orthorhombic BaTeF6 in #43, +1% uniaxial strain along [010] / HSE06@PBE / calculated E_g 7.17 eV
hexagonal SnSiC2 in #186, -1.5% uniaxial strain along [11-20] / HSE06@PBE / calculated E_g 2.33 eV
cubic zinc sulfide (ZnS) in #216, at 12 GPa / PBEsol / mean atomic volume 17.1 A^3/atom; vs lab value: ZnS (F-43m) at ambient pressure: volume = 19.09 Å³/atom (diffraction)
rhombohedral ZnGaPS in #160, -1% biaxial strain in the (0001) plane / r²SCAN / mean atomic volume 19.8 A^3/atom
orthorhombic W5GeSi9 in #44, -3.6% uniaxial strain along [010], other dimensions held / PET-OMAD-S (machine-learned potential) / E_strain 22.31 meV per atom / uniaxial tensile stress (negative in compression) -15.17 GPa
indium(I) iodide (InI), nanosheet / r²SCAN / calculated E_g 2.31 eV
tetragonal Y2ScAlO6 in #123 / PBE / mean atomic volume 11.6 A^3/atom
tetragonal RbZn4As3 in #123, -0.75% biaxial strain in the (001) plane / PBE / a-axis length 4.184 Å / c 10.54 Å / mass density 5.143 g/cm^3 / mean NN distance 2.683 Å / smallest first-neighbour distance of zinc 2.517 Å / distance from zinc to the furthest atom in its first coordination sphere 2.666 Å; vs lab value: unstrained RbZn4As3 (P4/mmm): a = 4.171, c = 10.355 Å (200 K, diffraction)